At the PET-OMat-S (machine-learned potential) level, CSi5 in C222 (+1.5% biaxial strain in the (010) plane) shows a volume of 17 Å³/atom.
At the DFT (r2SCAN) level, Sr6AsP2At3 in C2/m (+2% uniaxial strain along [100]) shows a volume of 37 Å³/atom.
In experiments on KCNS (Pbcm), the volume is 20.93 Å³/atom (diffraction). According to DFT (PBEsol), orthorhombic KCNS has a volume of 20 Å³/atom.
At the r2SCAN+D3(BJ) level, MoReS4 in P21/m (at 4 GPa) shows a volume of 17 Å³/atom.